When ThOTe [P4/nmm] is calculated with r²SCAN+rVV10, the calculated least direct gap is 0.59 eV. Experimentally, it has an optical gap of 1.45 eV (at an unstated temperature, by optical absorption, on a single crystal). When InScS2 [R-3m] is calculated with r²SCAN+rVV10, the mass that the first step gives off as S is 7.2 %. We ran r²SCAN+rVV10 on Na2SnO6H6 [R-3] and found that its oxidation limit against Na is 3.20 V, its reduction limit against Na is 1.22 V, its capacity for Na of the first step of oxidation is 201 mAh/g, its capacity for Na of the first step of reduction is 134 mAh/g and its width of the voltage window against Na is 1.98 V. We ran PBE force theorem on NiCs3Cl5 [C2/m] (transition: Néel) and found that its Curie-Weiss temperature by the force theorem is -85 K, its magnon bandwidth by the force theorem is 31 meV and its magnon speed by the force theorem is 13.6 km/s.